Computed values

[rMGGAC] ordered Si₀.₁₂₅Ge₀.₈₇₅ (space group P4̄m2), -3% [110] uniaxial strain, lateral dimensions fixed (remark: doubtful: the run may have ended in a false, metastable or unconverged electronic or spin state): theoretical smallest direct gap = 1.027 eV
[LDA] Al₂MgSe₄ (space group I4̄): cell volume per atom = 24.2 Å3/atom
[HSE06] Cu₅Mn (space group Cmmm): cell volume per atom = 12.7 Å3/atom
[SCAN0] GeClI (space group Pnma), in the SnClI lattice: theoretical Eg = 3.78 eV
[WC] Cs3Rb3Au2Br4 (space group C2/m) (remark: doubtful: it includes the strain energy of another functional's geometry): mixing enthalpy with respect to Immm Rb₃AuBr₂ and Immm Cs₃AuBr₂ = 3.039 meV atom⁻¹
[r2SCAN] PbB₂ZrS₃O₃ (space group P1): electron effective mass = 1.18 m₀
[r2SCAN] MgB₂SiO₆ (space group R3̄): formation energy = -2.78 eV atom⁻¹
[vdW-DF2] AgPdLu₂ (space group P4/mmm) (remark: doubtful): DOS near EF (about ±0.2 eV) = 0.629 states/eV per atom, mean Fermi speed = 6.046 10⁵ m/s
[r2SCAN] TaNbW2C2 (space group P3m1): DOS near EF (about ±0.2 eV) = 0.329 states/eV per atom, direction-averaged Drude plasma frequency = 5.727 eV, free-carrier plasma energy in the ab plane = 5.513 eV, unscreened plasma frequency along c = 6.131 eV, direction-averaged ρλ = 11.00 10⁻¹⁶ Ω m², ab-plane ρ × λ = 11.62 10⁻¹⁶ Ω m²
[PET-OMAD-S (machine-learned potential)] Al₃RhIr₂Mg₃ (space group P6̄2m): bulk elastic modulus = 127 GPa
[GW (G0W0@r2SCAN)] Co₄P₄SeS₃ (space group R3), +2.4% equibiaxial strain in (101̄0), other strain components zero: theoretical Eg = 1.65 eV
[PBEsol] Cu₅YAs (space group P4/mmm) (remark: without LO-TO splitting): highest phonon wavenumber at q = 0 (without LO–TO splitting) = 216 cm⁻¹
[LDA] chalcopyrite CdSnP2 (space group I-42d): theoretical Eg = 0.18 eV [measured: band gap 1.23 eV (77 K, direct, A transition, photoluminescence)]
[DD-RSH-CAM] rock-salt PbTe (space group Fm-3m), +1.2% uniaxial strain along [111]: theoretical smallest direct gap = 1.036 eV [measured: unstrained PbTe (rocksalt, Fm-3m): smallest direct gap 0.32 eV (300 K)]
[PBEsol] Mo₂ScInO₈ (space group P3̄m1): lowest Γ-point phonon frequency excluding acoustic modes (imaginary reported as negative) = 15.91 cm⁻¹, average high-frequency dielectric constant = 3.880, n_avg (long-wavelength limit, mean over directions) = 1.970
[DD-RSH-CAM] MgCaSbI (space group R3̄m): theoretical Eg = 2.74 eV
[PBEsol] BiIn₆Ca₃Sb₂ (space group C2/m): lattice parameter along the a axis = 11.89 Å, lattice constant b = 6.532 Å, c-axis length = 8.150 Å, ρ = 6.654 g/cc, nearest-neighbor distance averaged over all atoms = 3.183 Å, lattice parameter β (conventional cell) = 95.72 degrees
[GFN1-xTB (tight binding)] Ga₄CO₄ (space group I4̄), uniaxial [110] strain of +1.5%: cell volume per atom = 14.2 Å3/atom
[r2SCAN+rVV10] MnPtO4 (space group P-1): formation energy = -1.26 eV atom⁻¹
[r2SCAN+rVV10] ZnNi₂CaSr (space group Imm2): DOS near EF (about ±0.2 eV) = 0.519 states/eV per atom
[r2SCAN+D3(BJ)] magnesium metagermanate (space group P2₁/m), +1.2% equibiaxial strain in (001): cell volume per atom = 12.0 Å3/atom [measured: unstrained MgGeO3 (C2/c): volume 10.88 Å³/atom (293 K, diffraction)]
[optB88-vdW] Ag₇CuBa₄ (space group Fmm2) (remark: doubtful: it includes the strain energy of another functional's geometry): formation energy = -0.33 eV atom⁻¹
[PET-MAD-S 1.6 (machine-learned potential)] Al₂PAsO₈ (space group Cmmm), strained +3.6% in shear between [001] and [100]: energy difference ΔE with respect to the unstrained lattice = 8.401 meV atom⁻¹, shear stress component = 8.852 GPa
[HSE06] PdCs₂F₆ (space group P3̄m1): cell volume per atom = 19.5 Å3/atom [measured: PdCs2F6 (Fm-3m): volume 20.25 Å³/atom (diffraction)]